{"formula": "NaCO2", "sg": "P21/c", "experimental value": "volume = 11.71 Å³/atom (140 K, diffraction)", "xc": "PET-OMat-S+D3(BJ) (machine-learned potential)", "volume per atom [Å^3/atom]": 11.8}
{"formula": "Li2PdAl", "sg": "F-43m", "experimental value": "volume = 13.72 Å³/atom (diffraction)", "xc": "SevenNet-l3i5 (machine-learned potential)", "volume per atom [Å^3/atom]": 14.3}
{"formula": "K3NaTe2O6", "sg": "P-3", "xc": "PBEsol", "volume per atom [Å^3/atom]": 18.0}
{"formula": "K2PtH4", "sg": "I4/mmm", "case": "-0.8% uniaxial strain along [100]", "xc": "PBE", "volume per atom [Å^3/atom]": 18.7}
{"formula": "Fe3Ge", "sg": "Pm-3m", "experimental value": "Fe3Ge (P63/mmc): volume = 12.21 Å³/atom (diffraction)", "xc": "PBEsol", "volume per atom [Å^3/atom]": 11.6}
{"formula": "InB₃As₄", "sg": "P4̄3m", "xc": "PET-MAD-S 1.6 (machine-learned potential)", "volume per atom [Å^3/atom]": 17.1}
{"formula": "ScB₇N₈", "sg": "Cm", "case": "+1% [010] uniaxial strain", "xc": "SevenNet-0+D3(BJ) (machine-learned potential)", "volume per atom [Å^3/atom]": 9.4}
{"formula": "PbHgTe₂", "sg": "P3m1", "xc": "r2SCAN", "volume per atom [Å^3/atom]": 41.2}